KNa<sub>2</sub>SbO<sub>4</sub> [#121]
functional: SevenNet-0+D3(BJ) (machine-learned potential)
average volume per atom: 16.4 A^3/atom

Sr5Mg [P-62m]
functional: MACE-MPA-0 (machine-learned potential)
average volume per atom: 48.4 A^3/atom

Ba<sub>4</sub>PtPd [#12]
functional: r²SCAN
remark: without LO-TO splitting
top zone-centre optical mode: 103 cm^-1

aluminum arsenate [#4]
functional: GGA-PBEsol
average volume per atom: 16.7 A^3/atom
measured: AlAsO4 (P3121): volume 13.63 Å³/atom (293 K, diffraction)